At the PBEsol level, the barium cobalt nickel germanide Ba6Co2NiGe3 (Cm) shows an enthalpy of formation of -0.3 eV per atom.
As measured, unstrained NbAs (I41md) has a volume of 17.39 Å³/atom (diffraction). At the LDA level, the niobium arsenide NbAs (I4_1md) (biaxially strained by +2% in the (110) plane) shows a cell volume per atom of 17 Å3/atom.